DFT results

rutile tin dioxide, biaxially strained by +2% in the (110) plane by DFT (r2SCAN) (remark: without LO-TO splitting) → highest Γ-point phonon frequency 735 cm^-1 [measured: unstrained SnO2 (rutile, P42/mnm): highest zone-centre phonon = 782 cm⁻¹ (single crystal, B2g, Raman active)]
trigonal ZnMgO2 (P3m1, no. 156), sheared by +1.5% between the [1-100] and [11-20] axes by DFT (PBE) (remark: without LO-TO splitting) → highest Γ-point phonon frequency 512 cm^-1
cubic perovskite barium titanate, -2.4% biaxial strain in (001), no Poisson relaxation by PET-MAD-S 1.6 (machine-learned potential) (remark: without LO-TO splitting) → highest Γ-point phonon frequency 499 cm^-1 [measured: unstrained BaTiO3 (tetragonal perovskite, P4mm): highest zone-centre phonon = 520 cm⁻¹ (powder, 300 K, Raman spectroscopy)]
Hg5SeTe4 (R3m) by PET-OMAD-S (machine-learned potential) (remark: without LO-TO splitting) → highest Γ-point phonon frequency 161 cm^-1
rock-salt TiC (Fm-3m) by DFT (r2SCAN) (remark: without LO-TO splitting) → highest Γ-point phonon frequency 507 cm^-1
monoclinic Pt4GeSi3 (Pm, no. 6) by DFT (PBEsol) (remark: without LO-TO splitting) → highest Γ-point phonon frequency 398 cm^-1
tetragonal Al2AsSb (P-4m2, no. 115) by revPBE (remark: without LO-TO splitting) → highest Γ-point phonon frequency 344 cm^-1
hexagonal AlInSe3 (P6_3/mmc, no. 194) by DFT (PBE) (remark: without LO-TO splitting) → highest Γ-point phonon frequency 339 cm^-1
pyrite-type platinum diphosphide, biaxially strained by -1.5% in the (001) plane by DFT (PBEsol) (remark: without LO-TO splitting) → highest Γ-point phonon frequency 511 cm^-1
tetragonal Si2C3 (I-4m2, no. 119), +1.2% strain applied along the [001] axis by DFT (PBEsol) (remark: without LO-TO splitting) → highest Γ-point phonon frequency 1004 cm^-1
AgYO2 (P63/mmc), -1.5% biaxial strain in the (11-20) plane by DFT (PBEsol) (remark: without LO-TO splitting) → highest Γ-point phonon frequency 679 cm^-1
trigonal HgCdSSe (P3m1, no. 156) by DFT (PBEsol) (remark: without LO-TO splitting) → highest Γ-point phonon frequency 256 cm^-1
Na2ClI (R-3m) by MACE-MPA-0 (machine-learned potential) (remark: without LO-TO splitting) → highest Γ-point phonon frequency 188 cm^-1
Ga2BAs3 (Imm2) by DFT (PBE) (remark: without LO-TO splitting) → highest Γ-point phonon frequency 588 cm^-1
gray selenium by WC (remark: doubtful: it relaxed to a cell whose proportions differ from the given one's by over 8%; without LO-TO splitting) → highest Γ-point phonon frequency 199 cm^-1 [measured: highest zone-centre phonon = 233 cm⁻¹ (trigonal, vibrational spectroscopy)]
orthorhombic Al2Ga2P3As (Amm2, no. 38), sheared by +5.4% between the [001] and [010] axes by DFT (PBEsol) (remark: without LO-TO splitting) → highest Γ-point phonon frequency 433 cm^-1
wurtzite aluminum nitride, +2% [0001] uniaxial strain, lateral dimensions fixed by MEAM (force field) (remark: without LO-TO splitting) → highest Γ-point phonon frequency 774 cm^-1 [measured: AlN (F-43m): highest zone-centre phonon = 646 cm⁻¹ (film, infrared spectroscopic ellipsometry)]
trigonal AlGaAs2 (P3m1, no. 156) by DFT (PBE) (remark: without LO-TO splitting) → highest Γ-point phonon frequency 345 cm^-1
orthorhombic Cu2C (Pnnm, no. 58) by PET-MAD-S 1.6 (machine-learned potential) (remark: doubtful: it relaxed to a cell whose proportions differ from the given one's by over 8%; without LO-TO splitting) → highest Γ-point phonon frequency 605 cm^-1
InAlN2 (P3m1), +1% uniaxial strain along [0001] by DFT (PBEsol) (remark: without LO-TO splitting) → highest Γ-point phonon frequency 697 cm^-1
rock salt lanthanum arsenide (Fm-3m, no. 225), +1.5% [110] uniaxial strain, lateral dimensions fixed by optB88-vdW (remark: without LO-TO splitting) → highest Γ-point phonon frequency 132 cm^-1
anatase titanium dioxide, biaxially strained by -3% in the (110) plane by RPBE (remark: without LO-TO splitting) → highest Γ-point phonon frequency 610 cm^-1 [measured: unstrained TiO2 (anatase, I41/amd): highest zone-centre phonon = 639 cm⁻¹ (powder, Raman)]
tetragonal InPd2Sb (P4/mmm, no. 123) by PET-OMat-S (machine-learned potential) (remark: without LO-TO splitting) → highest Γ-point phonon frequency 136 cm^-1
tetragonal SnNbPb2O6 (P4/mmm, no. 123) by MACE-MPA-0 (machine-learned potential) (remark: without LO-TO splitting) → highest Γ-point phonon frequency 586 cm^-1
orthorhombic WNbCN (Pmm2, no. 25), -4.5% biaxial strain in (010), no Poisson relaxation by PET-OMat-S (machine-learned potential) (remark: without LO-TO splitting) → highest Γ-point phonon frequency 752 cm^-1
cubic lead titanate by DFT (PBE) (remark: without LO-TO splitting) → highest Γ-point phonon frequency 463 cm^-1 [measured: PbTiO3 (tetragonal perovskite, P4mm): highest zone-centre phonon = 626.8 cm⁻¹ (ceramic, 300 K, unpolarised Raman)]
trigonal Al3Pt2Ti (P-3m1, no. 164) by MACE-MPA-0 (machine-learned potential) (remark: without LO-TO splitting) → highest Γ-point phonon frequency 295 cm^-1
monoclinic In2GeSiO7 (Cm, no. 8) by SevenNet-l3i5 (machine-learned potential) (remark: without LO-TO splitting) → highest Γ-point phonon frequency 1030 cm^-1
monoclinic HfSSe (P2/m, no. 10), -0.5% strain applied along the [001] axis by PBE+D3(BJ) (remark: without LO-TO splitting) → highest Γ-point phonon frequency 311 cm^-1
cinnabar-type mercuric oxide, +1.5% biaxial strain in (0001), no Poisson relaxation by DFT (LDA) (remark: without LO-TO splitting) → highest Γ-point phonon frequency 569 cm^-1
hexagonal SiGe3 (P-6m2, no. 187), +1% strain applied along the [1-100] axis by DFT (PBEsol) (remark: without LO-TO splitting) → highest Γ-point phonon frequency 450 cm^-1
tetragonal In5P4Sb (I-4, no. 82) by GFN1-xTB (tight binding) (remark: without LO-TO splitting) → highest Γ-point phonon frequency 345 cm^-1